Calculated properties

Within r²SCAN+SOC, a neutral germanium vacancy defect in triclinic ordered Y$_{3}$GeSe$_{1.5}$S$_{0.5}$ (No. 2) (supercell size: 36 atoms) is found to have an average DOS within approximately ±0.4 eV of the Fermi level of 0.338 states/eV per atom. As measured, Sr2RuH6 (Fm-3m) has a volume of 12.19 Å³/atom (diffraction). Within SevenNet-0 (machine-learned potential), cubic Sr$_{2}$RuH$_{6}$ (No. 225) is found to have an atomic volume of 12.3 A^3/atom. Within WC, the (110) face of tetragonal MgScHfFe (No. 99) (film thickness 10.8 Å) (remark: doubtful: it includes the strain energy of another functional's geometry) is found to have a surface energy σ of 1.55 J m-2. Palladium at the silicon position in tetragonal Hf$_{3}$Si$_{2}$ (No. 127) (1 of 12 replaced) was studied in AM05 (remark: doubtful: it includes the strain energy of another functional's geometry), where its energy of substitution equals 1.44 eV. The (100) face of orthorhombic Cu$_{2}$SiS$_{3}$ (No. 36) (film thickness 10.8 Å) was studied in DFT (PBEsol), where its IP equals 5.17 eV. A neutral aluminum vacancy defect (next to 5 As) in triclinic GaAl$_{5}$N$_{3}$As$_{3}$ (No. 1) (24 atoms per supercell, pure elements as reference) was studied in SCAN+rVV10 (remark: doubtful: it includes the strain energy of another functional's geometry), where its formation energy equals 0.61 eV. monoclinic BaAuBiSe$_{3}$ (No. 11) was studied in DFT (PBEsol), where its ΔH$_{f}$ equals -0.83 eV atom⁻¹. tetragonal Cs$_{4}$O$_{5}$At (No. 79) was studied in DFT-LDA, where its average DOS within approximately ±0.4 eV of the Fermi level equals 0.293 states/eV per atom.